DFT results

Calculations on MoSeTe (P-3m1) with PET-OMAD-S+D3(BJ) (machine-learned potential) yield an atomic volume of 20.7 Å^3/atom.
With MACE-MPA-0 (machine-learned potential), we obtain for Re₃Ir (I4/mmm) (+2% biaxial strain parallel to (001)) an atomic volume of 15.2 Å^3/atom.
With SevenNet-0 (machine-learned potential), we obtain for AgSbZr₂O₆ (P4/mmm) an atomic volume of 14.0 Å^3/atom.
With rVV10, we obtain for Pb₃BrI₅ (P3m1) an atomic volume of 41.7 Å^3/atom.
With GGA-PBEsol, we obtain for stishovite (SiO2) (P42/mnm) (at 6 GPa) an atomic volume of 7.7 Å^3/atom. Experiment gives SiO2 (P42/mnm) at ambient pressure a volume of 7.75 Å³/atom (diffraction).
With GGA-PBEsol, we obtain for MoCrSb₄ (P2/m) (-0.5% biaxial strain parallel to (001)) an atomic volume of 22.3 Å^3/atom.
Calculations on HfTi₅N₆ (C2/m) (-1.6% uniaxial deformation along [100]) with GFN1-xTB (tight binding) yield an atomic volume of 9.2 Å^3/atom.
With MACE-MPA-0 (machine-learned potential), we obtain for Ge₂C (P3m1) (at 4 GPa) an atomic volume of 14.7 Å^3/atom.